Calculated properties

TcCl3 (R-3m), Fe-on-Tc substitution (FeTc), 1/6 substitution by HSE06+D3(BJ) (remark: doubtful: the cells may be in different spin or electronic states, so their differences needn't come from the stated change) → theoretical largest Eg near the Fermi energy 0.874 eV, theoretical highest occupied to lowest unoccupied eigenvalue gap 0.874 eV, largest local spin magnetic moment μ_spin 3.717 μ_B
AlZnAsS (Cm) by GGA-PBEsol → G_VRH 36.65 GPa, VRH Young's modulus 94.07 GPa, Poisson's ratio (Voigt–Reuss–Hill average) 0.283, polycrystalline longitudinal elastic wave velocity vl 5.560 km s⁻¹, polycrystalline shear wave velocity 3.058 km s⁻¹, ΘD (elastic) 367.1 K
SnNiSb (R-3m), In-on-Sn substitution (InSn), dopant: In, 25% by optB88-vdW → DOS within ~0.4 eV of EF 0.485 states/eV per atom
NiPt2Si4 (R-3m), (11-20) surface, 9.4 Å thick layer by HISS (remark: doubtful: it includes the strain energy of another functional's geometry) → surface formation energy 1.43 J/m^2
delafossite ScCuO2 (R-3m), (11-20) surface, 4.8 Å film by r2SCAN+D3(BJ)-ATM → VBM depth below vacuum 4.07 eV
monoclinic Cu2SiS3 (Cc), Cr-on-Cu substitution (CrCu) (site 1 of 2), dopant: Cr, 25% by PBEsol+DMFT → max. long-lived d moment (PM state) 4.688 μ_B, instantaneous d-shell moment (maximum over sites) 4.723 μ_B
Ru3Sc3Ge2Si (P-62m) by HSEsol → DOS within ~0.4 eV of EF 0.174 states/eV per atom
Hf5S4Se4Te2 (Cm), Sb substituting for Se (site 3 of 4), 1 in 8 by HSE06+D3(BJ) → theoretical highest occupied to lowest unoccupied eigenvalue gap 0.000 eV
Ta4Sr3O12 (Im-3), neutral N interstitial (N_{i}), 38-atom host supercell by r²SCAN → maximum host-atom displacement Δr_max 1.349 angstrom
RuB2, (100) film, about 10 Å thick, with Fe for the outermost Ru by GGA-PBEsol → DOS within ~0.2 eV of EF 0.386 states/eV per atom
Mg2Sr3 (P4/mmm), (101) surface, 12.3 Å thick layer by MS-PBEl → work function 2.74 eV
Pt2TiSe3Te3 (P3m1), neutral Pt-site vacancy (VPt) (next to 3 Se and 3 Te), 36-atom host supercell, chemical potentials taken from the elemental phases by r2SCAN+D3(BJ) → energy of formation 2.84 eV
Tl2S2Te (Cmc21), (110) surface, 5.9 Å thick layer by PET-MAD-S 1.6 (machine-learned potential) → surface formation energy 0.18 J/m^2
beta-Hg, neutral H interstitial (H_{i}), 32-atom host supercell by GGA-PBEsol (remark: doubtful) → DOS within ~0.4 eV of EF 0.209 states/eV per atom
KLi2SbSe4 (I-42m), Br substituting for Se, 1 in 16 by DD-RSH-CAM → theoretical highest occupied to lowest unoccupied eigenvalue gap 1.333 eV, total spin moment ms of the cell 1 μ_B, largest local spin magnetic moment μ_spin 0.279 μ_B
LuLaO3 (P63/mmc), (11-20) surface, 3.8 Å thick layer by HSE → theoretical minimum vertical band gap 4.264 eV; vs experiment: LuLaO3 (Pnma): optical gap = 5.6 eV (at an unstated temperature, on a single crystal)